In experiments on Ni2TiSn (Fm-3m), the formation enthalpy is -187 kJ/mol, or -0.485 eV/atom (298 K, direct reaction calorimetry). We ran DFT (r2SCAN) on Heusler Ni$_2$TiSn and found that its E$_f$ is -0.43 eV/atom.
We ran DFT (r2SCAN) on ScTe (scandium telluride) (Fm$\bar{3}$m, #225) and found that its shear elastic modulus is 32 GPa and its E-modulus is 83 GPa.
When the (010) facet of Hf$_2$CuSi$_4$ (hafnium copper silicide) (Cmcm, #63) is calculated with DFT (r2SCAN), the vacuum work function is 4.21 eV.
We ran hybrid DFT (HSE06) on Li$_5$AlSi$_2$O$_8$ (C2, #5) and found that its calculated bandgap energy is 6.58 eV.
When BaCa$_{15}$Ge$_{16}$O$_{48}$ (Cm, #8) is calculated with r²SCANh, the net magnetic moment μ is 0.00 μB per atom.
When the (010) facet of SrGeSe$_2$ (P2$_1$/c, #14) is calculated with r²SCAN+rVV10, the γ$_{surf}$ is 0.38 J/m².
We ran DFT (r2SCAN) on YRe2 (P63/mmc) (no spin) and found that its average volume per atom is 18.6 Å³ per atom.
When Sc2AsS (R-3m) is calculated with r²SCAN+rVV10, the E$_f$ is -1.90 eV/atom.
We ran r²SCAN+rVV10 on anti-bixbyite Mg$_3$N$_2$ and found that its average volume per atom is 12.2 Å³ per atom.
We ran hybrid DFT (HSE06) on LaHfSbO$_6$ (P312, #149) and found that its calculated lowest direct bandgap is 5.23 eV.
When Ni2GaO4 (Fd-3m) is calculated with DFT-PBEsol, the max. atomic moment is 1.10 μ_B, the net magnetization is 0.00 T, the magnitude of the spin polarization at the Fermi level is 0.00 % and the lowest energy among non-FM spin configurations, referenced to FM is -5 meV per magnetic atom.
We ran a Pourbaix diagram (r²SCAN, with tabulated energies of ions and oxides) on Ca$_7$SnGe$_{16}$O$_{40}$ (Cm, #8) (pH: 7) and found that its Gibbs free energy relative to the stable Pourbaix phases at 1.23 V and pH 7 is 0.14 eV/atom, its fraction of non-O, non-H atoms dissolved or released as gas at pH 7 and 1.23 V is 96 % and its volume ratio of oxygen-containing solid products to the parent phase at pH 7 and 1.23 V is 0.1.
When the SnHgAg2Te4 (102) surface (I-42m) (slab: large) is calculated with the study of adsorption in HSE06+D4 (starting from r²SCAN+rVV10's structures), the adsorption energy E$_{ads}$ of CO calculated using HSE06 with the D4 dispersion correction is -0.24 eV.
When the Sc-Mo-Ag compound Sc$_{31}$MoAg$_{32}$ (Im$\bar{3}$m, #229) is calculated with DFT (r2SCAN), the shear elastic modulus is 29 GPa and the E-modulus is 78 GPa.
We ran DFT (r2SCAN) on Ca5Rh2Hg (I4/mcm) and found that its max. atomic moment is 0.21 μ_B, its net magnetization is 0.06 T, its magnitude of the spin polarization at the Fermi level is 14 % and its lowest energy among non-FM spin configurations, referenced to FM is 11 meV per magnetic atom.
When the (100) facet of Mn-Fe-Al compound MnFe$_{14}$Al (Cmmm, #65) is calculated with DFT (r2SCAN), the γ$_{surf}$ is 2.23 J/m².